DFT results

HISS gives CsUZrTe<sub>5</sub> (space group Pmma) (remark: doubtful) a net magnetization of 0.30 μ_B/atom.
PBEsol+SOC gives Ba<sub>3</sub>MnSb<sub>2</sub>O<sub>6</sub> (space group P-3m1) a net magnetization of 0.37 μ_B/atom.
HSE06 hybrid DFT predicts that MnNF (space group Pmn21) (at 4 GPa) has a net magnetization of 0.00 μ_B/atom.
DFT (PBEsol) predicts that Sc<sub>2</sub>MoS (space group R-3m) has a net magnetization of 0.15 μ_B/atom.
DFT-LDA gives TiNiPb (space group F-43m) (on the lattice of TiPtPb) a net magnetization of 0.00 μ_B/atom.
revTPSS gives RhCu (space group Pm-3m) a net magnetization of 0.52 μ_B/atom.
HSE06 hybrid DFT gives a free-standing 2D crystal of GdI<sub>3</sub> (gadolinium triiodide) a net magnetization of 1.75 μ_B/atom.
rMS-RPBEl predicts that CoIrNi<sub>2</sub>Cu<sub>2</sub> (space group C2/m) has a net magnetization of 0.51 μ_B/atom.
r²SCAN+rVV10 gives Mn<sub>4</sub>FeRu<sub>3</sub>Ni<sub>4</sub>Ga<sub>4</sub> (space group P-43m) (+1.5% axial strain in the [111] direction) a net magnetization of 1.03 μ_B/atom.
DFT (PBEsol) predicts that LuMnRh<sub>2</sub> (space group Pmmm) has a net magnetization of 0.00 μ_B/atom.
r2SCAN meta-GGA predicts that MnIr<sub>4</sub>Al<sub>5</sub> (space group P4/mmm) (cell parameters taken from MnCo<sub>4</sub>Al<sub>5</sub>) has a net magnetization of 0.13 μ_B/atom.
DFT-LDA predicts that Mn2Au3 (space group I4/mmm) has a net magnetization of 1.55 μ_B/atom.
DFT (PBEsol) predicts that Gd<sub>3</sub>Pd<sub>3</sub>AlGa<sub>2</sub> (space group Amm2) has a net magnetization of 2.38 μ_B/atom.
In experiments on PuSb (Fm-3m), the net moment is 0.335 μB/atom (by magnetisation measurements). HSE06 hybrid DFT predicts that PuSb (space group Fm-3m) has a net magnetization of 2.54 μ_B/atom.
HSE06 hybrid DFT gives La<sub>5</sub>V<sub>2</sub>O<sub>12</sub> (space group C2/m) (in the ferromagnetic phase) a net magnetization of 0.05 μ_B/atom.
r2SCAN meta-GGA predicts that FePt<sub>2</sub>Ga (space group I4/mmm) (+1% axial strain in the [001] direction) has a net magnetization of 0.87 μ_B/atom.
rev-vdW-DF2 gives HfVBr<sub>6</sub> (space group P-31m) (UUD spin structure) a net magnetization of 0.12 μ_B/atom.
r²SCAN-L predicts that W<sub>4</sub>Fe (space group I4/m) (cell parameters taken from Cr<sub>4</sub>Fe) has a net magnetization of 0.29 μ_B/atom.
Experiment gives Fe0.25Co0.25Ni0.25Pt0.25 (alloy, Fm-3m) a saturation moment per atom of 1.456 μB (50 K, isothermal magnetization curve). DFT-LDA predicts that FeCoPtNi (space group Pmmm) has a net magnetization of 1.35 μ_B/atom.
HSE06 hybrid DFT gives Rh<sub>2</sub>Co<sub>3</sub>PtAl<sub>2</sub> (space group Pmmm) a net magnetization of 0.87 μ_B/atom.
HSE06 hybrid DFT gives CoPd2 (space group C2/m) (spins alternating (010) planes) a net magnetization of 0.00 μ_B/atom.
r2SCAN meta-GGA predicts that Mg6MnO8 (space group Fm-3m) (+1% uniaxial strain along [001], other dimensions held) has a net magnetization of 0.20 μ_B/atom.
WC predicts that MnMoPtNi (space group Pmmm) (remark: doubtful) has a net magnetization of 0.29 μ_B/atom.
DFT-LDA predicts that Rh2Co3 (space group I4/mmm) has a net magnetization of 0.94 μ_B/atom.
PBEsol+SOC gives Fe<sub>5</sub>Al<sub>3</sub> (space group Cmmm) (-1.5% axial strain in the [001] direction) a net magnetization of 0.42 μ_B/atom.
r²SCAN+rVV10 gives alpha-NiMoO4 (space group C2/m) (+0.8% biaxial strain in the (001) plane) a net magnetization of 0.33 μ_B/atom.
DFT-LDA predicts that LuNi<sub>5</sub> (space group P6/mmm) has a net magnetization of 0.13 μ_B/atom.
DFT (PBEsol) predicts that La<sub>2</sub>MnCo<sub>3</sub>P<sub>4</sub> (space group P-4m2) (cell parameters taken from La<sub>2</sub>MnIr<sub>3</sub>P<sub>4</sub>) has a net magnetization of 0.29 μ_B/atom.
r2SCAN meta-GGA gives Rh<sub>4</sub>Ni (space group R-3m) a net magnetization of 0.25 μ_B/atom.
DFT (PBEsol) predicts that CaEu<sub>2</sub>Al<sub>6</sub>Ge<sub>6</sub> (space group P-31m) (under biaxial strain of -4.5% in the (0001) plane) has a net magnetization of 0.92 μ_B/atom.
r2SCAN meta-GGA gives NbCo<sub>6</sub>Al<sub>5</sub> (space group Cmmm) a net magnetization of 0.23 μ_B/atom.
vdW-DF2 gives Fe<sub>8</sub>Hg (space group I4/mmm) a net magnetization of 2.13 μ_B/atom.